## TiIrPd$_2$Si$_4$ (space group Pm, No. 6), +1% equibiaxial strain in (001)
PBE results
density of states within about 0.2 eV of the Fermi energy: 0.289 states/eV per atom

## TiAl$_5$ (space group C2/m, No. 12), same cell size and shape as NiAl$_5$
PBE results
density of states within about 0.2 eV of the Fermi energy: 0.489 states/eV per atom

## FeMnPdNi (space group Pmmm, No. 47), same cell size and shape as FePtPdNi
PBE results
density of states within about 0.2 eV of the Fermi energy: 1.031 states/eV per atom
Fermi-surface average of v$_F$: 3.087 10⁵ m/s
spin polarisation near the Fermi level: -60.34 %
largest single-site spin moment (m$_{max}$): 3.516 Bohr magnetons

## Si$_3$CSn$_2$ (space group P3m1, No. 156), P = 8 GPa
r²SCAN+rVV10 results
density of states within about 0.2 eV of the Fermi energy: 0.332 states/eV per atom

## hcp Rh
LDA results
density of states within about 0.2 eV of the Fermi energy: 1.541 states/eV per atom
Fermi-surface average of v$_F$: 4.304 10⁵ m/s

## Nb$_2$Si$_3$C$_3$Sn$_2$ (space group P3m1, No. 156)
r2SCAN results
density of states within about 0.2 eV of the Fermi energy: 0.606 states/eV per atom

## rock-salt AgF (space group Fm$\bar{3}$m, No. 225), +0.5% equibiaxial strain in (110)
PBE results
remark: doubtful
density of states within about 0.2 eV of the Fermi energy: 0.182 states/eV per atom

## CoNiSi$_2$Bi$_2$ (space group R3m, No. 160)
r2SCAN results
density of states within about 0.2 eV of the Fermi energy: 0.489 states/eV per atom

## Au$_3$Ag (space group Pm$\bar{3}$m, No. 221), same cell size and shape as Au$_3$Zn
PBEsol results
remark: doubtful
density of states within about 0.2 eV of the Fermi energy: 0.253 states/eV per atom
Fermi-surface average of v$_F$: 10.05 10⁵ m/s

## Li$_4$Na$_2$HgPb (space group P4/mmm, No. 123), +0.8% equibiaxial strain in (001)
WC results
density of states within about 0.2 eV of the Fermi energy: 0.421 states/eV per atom

## β-Hg (space group I4/mmm)
PBEsol results
density of states within about 0.2 eV of the Fermi energy: 0.244 states/eV per atom
Fermi-surface average of v$_F$: 11.62 10⁵ m/s
stiffness matrix element C11: 37.48 GPa
stiffness matrix element C12: 36.47 GPa
stiffness matrix element C13: 32.87 GPa
stiffness matrix element C33: 32.06 GPa

## IrCu$_2$Ti (space group F$\bar{4}$3m, No. 216)
PBE results
density of states within about 0.2 eV of the Fermi energy: 0.667 states/eV per atom
Fermi-surface average of v$_F$: 3.793 10⁵ m/s

## Pd2RuNiGe2 (space group P-6m2), at 2.5 GPa
RPBE results
density of states within about 0.2 eV of the Fermi energy: 0.543 states/eV per atom

## Ni$_4$GeSi$_3$ (space group R3, No. 146)
SCAN results
density of states within about 0.2 eV of the Fermi energy: 0.312 states/eV per atom

## MoGeSi (space group P4/mmm, No. 123), +0.75% equibiaxial strain in (001)
WC results
density of states within about 0.2 eV of the Fermi energy: 0.141 states/eV per atom

## TaSi3C2Ge2 (space group P3m1)
WC results
density of states within about 0.2 eV of the Fermi energy: 0.358 states/eV per atom

## NiPt (space group P$\bar{6}$m2, No. 187)
LDA results
density of states within about 0.2 eV of the Fermi energy: 1.733 states/eV per atom
Fermi-surface average of v$_F$: 2.441 10⁵ m/s
spin polarisation near the Fermi level: -74.45 %
largest single-site spin moment (m$_{max}$): 0.822 Bohr magnetons
experiment: Ni0.5Pt0.5 (alloy, Fm-3m): ordered moment 0.28 μB (for Ni, magnetic diffuse neutron scattering)

## B2 MgAg (space group Pm$\bar{3}$m, No. 221), -0.75% equibiaxial strain in (111)
vdW-DF-C09 results
density of states within about 0.2 eV of the Fermi energy: 0.281 states/eV per atom
Fermi-surface average of v$_F$: 13.05 10⁵ m/s
energy difference ΔE with respect to the unstrained lattice: 1.342 meV/atom
average in-plane stress (σ$_{xx}$ + σ$_{yy}$)/2 (tensile > 0): -1.583 GPa

## VNbS$_4$ (space group P$\bar{6}$m2, No. 187)
LDA results
density of states within about 0.2 eV of the Fermi energy: 0.894 states/eV per atom
spin polarisation near the Fermi level: -8.19 %
largest single-site spin moment (m$_{max}$): 0.295 Bohr magnetons

## CuBSe$_2$ (space group Cm, No. 8), P = 5 GPa
PBEsol results
density of states within about 0.2 eV of the Fermi energy: 0.375 states/eV per atom
Fermi-surface average of v$_F$: 4.072 10⁵ m/s

## Au$_2$Cu$_2$InSn (space group I4mm, No. 107)
r2SCAN results
density of states within about 0.2 eV of the Fermi energy: 0.289 states/eV per atom

## FeNbS$_4$ (space group P$\bar{6}$m2, No. 187), +3% equibiaxial strain in (0001)
rev-vdW-DF2 results
density of states within about 0.2 eV of the Fermi energy: 0.751 states/eV per atom
spin polarisation near the Fermi level: -20.68 %
largest single-site spin moment (m$_{max}$): 1.639 Bohr magnetons
energy difference ΔE with respect to the unstrained lattice: 17.59 meV/atom
average in-plane stress (σ$_{xx}$ + σ$_{yy}$)/2 (tensile > 0): 5.192 GPa

## LaScCO (space group R3m, No. 160)
WC results
remark: doubtful
density of states within about 0.2 eV of the Fermi energy: 0.179 states/eV per atom

## TiWO4 (space group I-4m2), -2.25% biaxial strain in the (001) plane
LDA results
density of states within about 0.2 eV of the Fermi energy: 0.262 states/eV per atom